First-principles data

At the r2SCAN + SOC level, Li2SrTa2O7 (I4/mmm) shows a SOC-corrected r2SCAN band gap of 2.70 eV. Experimentally, it has a band gap of 3.9 eV (powder, diffuse reflectance).

At the r2SCAN + SOC level, C12H6CdF2N2O4 (C2/c) shows a SOC-corrected r2SCAN band gap of 3.46 eV.

According to r2SCAN + SOC, Zn2TeF8 (C2/m) has a SOC-corrected r2SCAN band gap of 2.84 eV.

According to r2SCAN + SOC, GeSiON2 (P2_1) has a SOC-corrected r2SCAN band gap of 4.47 eV.

At the r2SCAN + SOC level, ScHBr2 (R3m) shows a SOC-corrected r2SCAN band gap of 2.83 eV.

According to r2SCAN + SOC, C14H15BrO (P2_1) has a SOC-corrected r2SCAN band gap of 3.19 eV.

At the r2SCAN + SOC level, In2Ba3P4 (C2/c) shows a SOC-corrected r2SCAN band gap of 1.51 eV.

According to r2SCAN + SOC, CdRb2P2O6 (R-3m) has a SOC-corrected r2SCAN band gap of 4.06 eV.

According to r2SCAN + SOC, Rb5NaAs2 (P63/mmc) has a SOC-corrected r2SCAN band gap of 0.24 eV.

According to r2SCAN + SOC, CsHgNO3Cl2 (P6_3/mmc) has a SOC-corrected r2SCAN band gap of 3.46 eV. Measurements on it find a band gap of 3.1 eV.

According to r2SCAN + SOC, PaNa3S4 (P2/c) has a SOC-corrected r2SCAN band gap of 1.96 eV.

According to r2SCAN + SOC, RbMnO4 (rubidium permanganate) (Pnma) has a SOC-corrected r2SCAN band gap of 2.28 eV.